{"formula": "wurtz-stannite ZnAg₂SiS₄", "case": "(001) in-plane biaxial strain of -1%", "xc": "r2SCAN meta-GGA", "remark": "without LO-TO splitting", "ω_max(Γ) [cm^-1]": 532}
{"formula": "trigonal Zr₂SSeTe₂", "sg": "P3m1, no. 156", "case": "at p = 1 GPa", "xc": "r2SCAN+D3(BJ)", "remark": "without LO-TO splitting", "ω_max(Γ) [cm^-1]": 294}
{"formula": "cubic GaRh₂Li", "sg": "Fm3̄m, no. 225", "xc": "GAM", "remark": "without LO-TO splitting", "ω_max(Γ) [cm^-1]": 456}
{"formula": "orthorhombic InTl₂Co₄Mn", "sg": "Pmmm, no. 47", "xc": "SevenNet-l3i5 (machine-learned potential)", "remark": "doubtful: it relaxed to a cell whose proportions differ from the given one's by over 8%; without LO-TO splitting", "ω_max(Γ) [cm^-1]": 201}
{"formula": "Ga3Al2P2Sb3", "sg": "R3m", "case": "+1% biaxial strain in the (0001) plane", "xc": "HISS", "remark": "without LO-TO splitting", "ω_max(Γ) [cm^-1]": 403}
{"formula": "Ca2SnO4", "sg": "Pbam", "xc": "r2SCAN meta-GGA", "remark": "without LO-TO splitting", "ω_max(Γ) [cm^-1]": 624}
{"formula": "BaZnBiF", "sg": "P4/nmm", "xc": "r2SCAN meta-GGA", "remark": "without LO-TO splitting", "ω_max(Γ) [cm^-1]": 225}
{"formula": "rhombohedral Ni₃CoLu₂", "sg": "R3̄m, no. 166", "xc": "PET-OMat-S (machine-learned potential)", "remark": "without LO-TO splitting", "ω_max(Γ) [cm^-1]": 278}
{"formula": "tetragonal ordered PbSe₀.₂₅Te₀.₇₅", "sg": "P4/mmm, no. 123", "xc": "DFT-LDA", "remark": "without LO-TO splitting", "ω_max(Γ) [cm^-1]": 116}
{"formula": "orthorhombic ordered Mg₀.₂₅Zn₀.₇₅F₂", "sg": "Immm, no. 71", "xc": "r2SCAN+D4", "remark": "without LO-TO splitting", "ω_max(Γ) [cm^-1]": 528}
{"formula": "trigonal Ge₃N₄", "sg": "P31c, no. 159", "case": "[112̄0] axis strained by +2.4%, remaining dimensions unchanged", "xc": "r2SCAN meta-GGA", "remark": "without LO-TO splitting", "ω_max(Γ) [cm^-1]": 879, "experimental value": "unstrained Ge3N4 (Fd-3m): highest zone-centre phonon = 854 cm⁻¹ (polycrystal, Raman)"}
{"formula": "wurtzite ZnO", "sg": "P63mc", "case": "-1% uniaxial strain along [1-100]", "xc": "DFT (PBEsol)", "remark": "without LO-TO splitting", "ω_max(Γ) [cm^-1]": 533, "experimental value": "ZnO (P63mc): highest zone-centre phonon = 552 cm⁻¹ (the silent B1 mode, at 10 K, by inelastic neutron scattering, on a single crystal)"}
{"formula": "rhombohedral AgCa₂O₆I", "sg": "R3, no. 146", "case": "uniaxial strain ε = +4.5% along [11̄00]", "xc": "DFT (PBEsol)", "remark": "without LO-TO splitting", "ω_max(Γ) [cm^-1]": 654}
{"formula": "Ta8MnMo", "sg": "P-1", "case": "at 5 GPa", "xc": "MACE-MPA-0 (machine-learned potential)", "remark": "without LO-TO splitting", "ω_max(Γ) [cm^-1]": 239}
{"formula": "trigonal Zr₃C₂N", "sg": "P3̄m1, no. 164", "xc": "MACE-MPA-0 (machine-learned potential)", "remark": "without LO-TO splitting", "ω_max(Γ) [cm^-1]": 591}
{"formula": "tetragonal Al₂CuTi", "sg": "P4/mmm, no. 123", "xc": "HSE06 hybrid DFT", "remark": "without LO-TO splitting", "ω_max(Γ) [cm^-1]": 378}
{"formula": "HfPtSSe3", "sg": "P3m1", "case": "at 6 GPa", "xc": "rVV10", "remark": "without LO-TO splitting", "ω_max(Γ) [cm^-1]": 300}
{"formula": "orthorhombic Zn₂AuCa₂", "sg": "Immm, no. 71", "xc": "PET-OMat-S (machine-learned potential)", "remark": "without LO-TO splitting", "ω_max(Γ) [cm^-1]": 194}
{"formula": "α-Pt₂Si", "case": "sheared by +1.8% between the [110] and [001] axes", "xc": "r2SCAN meta-GGA", "remark": "without LO-TO splitting", "ω_max(Γ) [cm^-1]": 340}
{"formula": "YIr3B2", "sg": "P6/mmm", "xc": "HSE06 hybrid DFT", "remark": "without LO-TO splitting", "ω_max(Γ) [cm^-1]": 643}
{"formula": "Ca3NF3", "sg": "Pm-3m", "xc": "PET-MAD-S 1.6 (machine-learned potential)", "remark": "without LO-TO splitting", "ω_max(Γ) [cm^-1]": 378}
{"formula": "PdAl", "sg": "P213", "case": "+2% biaxial strain in the (001) plane, other dimensions held", "xc": "DFT (PBEsol)", "remark": "without LO-TO splitting", "ω_max(Γ) [cm^-1]": 323}
{"formula": "tetragonal Zn₄Au", "sg": "I4/mmm, no. 139", "xc": "r2SCAN meta-GGA", "remark": "without LO-TO splitting", "ω_max(Γ) [cm^-1]": 191}
{"formula": "wurtzite GaP", "case": "ε_biax = +1.5% in the (101̄0) plane, all other strains zero", "xc": "r2SCAN meta-GGA", "remark": "without LO-TO splitting", "ω_max(Γ) [cm^-1]": 358, "experimental value": "unstrained GaP (F-43m): highest zone-centre phonon = 366 cm⁻¹ (300 K, infrared reflectivity)"}